Computed values

MEAM (force field) run on Mn-Co-Fe-Ni compound MnCoFe3Ni3 (P-4m2, tetragonal) finished: Hill shear modulus = 64.26 GPa, VRH-averaged elastic modulus E = 171.8 GPa, max. Γ phonon freq. (computed cell) = 289.6 1/cm
DFT-PBE run on LiSbSe2 (P2_1/m, monoclinic) (remark: doubtful) finished: Hill shear modulus = 15.73 GPa, VRH-averaged elastic modulus E = 38.76 GPa, Poisson's ratio (Hill) = 0.232, isotropic aggregate V_P = 3.064 km/s, transverse elastic wave velocity in the polycrystal = 1.810 km/s, θ_D from the mean sound velocity = 204.8 K
DFT-PBEsol run on TiSiC2 (P6_3mc, hexagonal) finished: Hill shear modulus = 76.10 GPa, VRH-averaged elastic modulus E = 200.9 GPa, single-crystal elastic constant C11 = 342.8 GPa, single-crystal elastic constant C12 = 124.7 GPa
MACE-MPA-0 (machine-learned potential) run on Si2AsP3O14 (P1, triclinic) finished: Hill shear modulus = 94.61 GPa, VRH-averaged elastic modulus E = 233.8 GPa, max. Γ phonon freq. (computed cell) = 1176 1/cm, ΔE_mix vs. P21/c SiP2O7 and P21/c SiAs2O7 = 6.504 meV/atom, Poisson's ratio (Hill) = 0.236, isotropic aggregate V_P = 8.640 km/s
PET-MAD-S 1.6 (machine-learned potential) run on Li2GeSeS2 (Cc, monoclinic) finished: Hill shear modulus = 15.49 GPa, VRH-averaged elastic modulus E = 40.26 GPa, max. Γ phonon freq. (computed cell) = 412.8 1/cm, ΔE_mix vs. Cc Li2GeS3 and Cc Li2GeSe3 = 10.15 meV/atom
MACE-MPA-0+D3(BJ) (machine-learned potential) run on indium gallium selenide (In3GaSe4) (Pm, monoclinic) finished: Hill shear modulus = 15.86 GPa, VRH-averaged elastic modulus E = 40.14 GPa, Poisson's ratio (Hill) = 0.266
PET-OMat-S (machine-learned potential) run on Zn4S3Te (P3m1) finished: Hill shear modulus = 28.32 GPa, VRH-averaged elastic modulus E = 73.13 GPa, single-crystal elastic constant C11 = 95.24 GPa, single-crystal elastic constant C12 = 40.05 GPa, single-crystal elastic constant C13 = 34.76 GPa, single-crystal elastic constant C33 = 116.7 GPa
DFT-PBE run on rocksalt barium monoxide (Fm-3m, cubic) finished: Hill shear modulus = 37.65 GPa, VRH-averaged elastic modulus E = 95.43 GPa, single-crystal elastic constant C11 = 121.1 GPa, single-crystal elastic constant C12 = 41.94 GPa, single-crystal elastic constant C44 = 36.42 GPa, Poisson's ratio (Hill) = 0.267 [measured: shear modulus 35.55 GPa (rock salt, single crystal, 298 K, Hill average from single-crystal constants, ultrasonic pulse), C11 125.7 GPa (single crystal, 293 K, ultrasonic), C12 48.1 GPa (single crystal, 293 K, ultrasonic), C44 34.4 GPa (cubic, single crystal, 298 K), Poisson's ratio 0.282 (rock salt, 280 K, adiabatic, Hill average of single-crystal constants, ultrasonic pulse)]
PET-MAD-S 1.6 (machine-learned potential) run on indium gallium aluminum phosphide (InGa2Al3P6) (Cm, monoclinic) finished: Hill shear modulus = 43.57 GPa, VRH-averaged elastic modulus E = 109.8 GPa, Poisson's ratio (Hill) = 0.260, Vickers hardness (empirical model) = 6.580 GPa, isotropic aggregate V_P = 6.296 km/s, transverse elastic wave velocity in the polycrystal = 3.584 km/s
PET-OMat-S (machine-learned potential) run on Ta4C3P (Pm-3m) finished: Hill shear modulus = 114.7 GPa, VRH-averaged elastic modulus E = 299.9 GPa, max. Γ phonon freq. (computed cell) = 514.5 1/cm
DFT-PBEsol run on scandium gallium aluminum nitride (Sc2Ga3AlN6) (P3m1, trigonal) finished: Hill shear modulus = 133.7 GPa, VRH-averaged elastic modulus E = 335.2 GPa, single-crystal elastic constant C11 = 453.1 GPa, single-crystal elastic constant C12 = 132.8 GPa
DFT (LDA) run on Cd4Te3Se (P-43m, cubic) finished: Hill shear modulus = 15.26 GPa, VRH-averaged elastic modulus E = 41.45 GPa, ΔE_mix vs. F-43m CdTe and F-43m CdSe = 10.31 meV/atom, Poisson's ratio (Hill) = 0.358, isotropic aggregate V_P = 3.398 km/s, transverse elastic wave velocity in the polycrystal = 1.597 km/s
MACE-MPA-0 (machine-learned potential) run on InGa3Al2As2Sb4 (C2, monoclinic) finished: Hill shear modulus = 15.81 GPa, VRH-averaged elastic modulus E = 42.74 GPa, max. Γ phonon freq. (computed cell) = 227.6 1/cm, Poisson's ratio (Hill) = 0.351, isotropic aggregate V_P = 3.373 km/s, transverse elastic wave velocity in the polycrystal = 1.615 km/s
MACE-MPA-0 (machine-learned potential) run on RuIr3O8 (C2/m) finished: Hill shear modulus = 83.75 GPa, VRH-averaged elastic modulus E = 226.4 GPa, Poisson's ratio (Hill) = 0.352
PET-MAD-S 1.6 (machine-learned potential) run on copper mercury sulfide (CuHg3S4) (Pmm2, orthorhombic) finished: Hill shear modulus = 15.10 GPa, VRH-averaged elastic modulus E = 41.75 GPa
MACE-MPA-0 (machine-learned potential) run on Fe-Co-Ni-Sn compound Fe3CoNi2Sn6 (Cmmm, orthorhombic) finished: Hill shear modulus = 56.31 GPa, VRH-averaged elastic modulus E = 144.3 GPa, max. Γ phonon freq. (computed cell) = 225.8 1/cm, ΔE_mix vs. P6/mmm FeCoSn2 and P6/mmm FeNiSn2 = 2.628 meV/atom
DFT-PBEsol run on cubic indium(III) phosphide (F-43m, cubic) finished: Hill shear modulus = 31.99 GPa, VRH-averaged elastic modulus E = 82.64 GPa, single-crystal elastic constant C11 = 93.25 GPa, single-crystal elastic constant C12 = 52.50 GPa, single-crystal elastic constant C44 = 43.30 GPa, Poisson's ratio (Hill) = 0.292 [measured: shear modulus 33 GPa, Young's modulus 92 GPa (zincblende, single crystal, 300 K, any direction within (111) plane, derived from measured elastic constants, ultrasound velocity), C11 102.2 GPa (single crystal, 298 K), C12 57.6 GPa (cubic ZnS structure), C44 45.6 GPa (zincblende, 300 K), Poisson's ratio 0.292 (isotropic average of measured elastic constants)]
PET-OMat-S (machine-learned potential) run on hafnium zirconium tungsten nitride (HfZr2W3N6) (P-6, hexagonal) finished: Hill shear modulus = 144.9 GPa, VRH-averaged elastic modulus E = 370.1 GPa, single-crystal elastic constant C11 = 446.6 GPa, single-crystal elastic constant C12 = 215.9 GPa, single-crystal elastic constant C13 = 150.2 GPa, single-crystal elastic constant C33 = 565.4 GPa
MACE-MPA-0 (machine-learned potential) run on Ge3Sn3N8 (C2, monoclinic) finished: Hill shear modulus = 56.00 GPa, VRH-averaged elastic modulus E = 148.9 GPa, max. Γ phonon freq. (computed cell) = 724.0 1/cm
MACE-MPA-0 (machine-learned potential) run on Li16TaNbP8O (R3, rhombohedral) finished: Hill shear modulus = 30.08 GPa, VRH-averaged elastic modulus E = 74.92 GPa, max. Γ phonon freq. (computed cell) = 428.5 1/cm, ΔE_mix vs. R-3 Li16Ta2P8O and R-3 Li16Nb2P8O = 0.002 meV/atom, Poisson's ratio (Hill) = 0.245, isotropic aggregate V_P = 5.974 km/s
PET-OMAD-S (machine-learned potential) run on B2PN (P-4m2, tetragonal) finished: Hill shear modulus = 189.8 GPa, VRH-averaged elastic modulus E = 443.9 GPa, ΔE_mix vs. F-43m BN and F-43m BP = 535.5 meV/atom
MACE-MPA-0 (machine-learned potential) run on Mg8SnSi2Ge (I4/mmm, tetragonal) finished: Hill shear modulus = 29.64 GPa, VRH-averaged elastic modulus E = 74.47 GPa, max. Γ phonon freq. (computed cell) = 264.1 1/cm, ΔE_mix vs. P4/mmm Mg4SiGe and P4/mmm Mg4SnSi = 3.761 meV/atom, Poisson's ratio (Hill) = 0.256, isotropic aggregate V_P = 5.780 km/s
PET-MAD-S 1.6 (machine-learned potential) run on magnesium aluminum boride (MgAl3B8) (P6/mmm, hexagonal) finished: Hill shear modulus = 123.0 GPa, VRH-averaged elastic modulus E = 298.0 GPa, single-crystal elastic constant C11 = 501.3 GPa, single-crystal elastic constant C12 = 111.5 GPa, single-crystal elastic constant C13 = -2.93 GPa, single-crystal elastic constant C33 = 377.7 GPa
PET-OMat-S (machine-learned potential) run on Pb4Se3S (Pm-3m, cubic) finished: Hill shear modulus = 23.67 GPa, VRH-averaged elastic modulus E = 60.73 GPa, ΔE_mix vs. Fm-3m PbS and Fm-3m PbSe = 9.560 meV/atom, Poisson's ratio (Hill) = 0.283, isotropic aggregate V_P = 3.170 km/s, transverse elastic wave velocity in the polycrystal = 1.744 km/s